DFT results

| compound | symmetry | system | theory | calculated smallest direct gap [eV] | experimental value |
|---|---|---|---|---|---|
| YNbO4 | P21, #4 | +1.5% strain applied along the [001] axis | DFT-r2SCAN | 3.428 | unstrained YNbO4 (monoclinic fergusonite, C2/c): band gap 4.56 eV (powder, 300 K, diffuse reflectance) |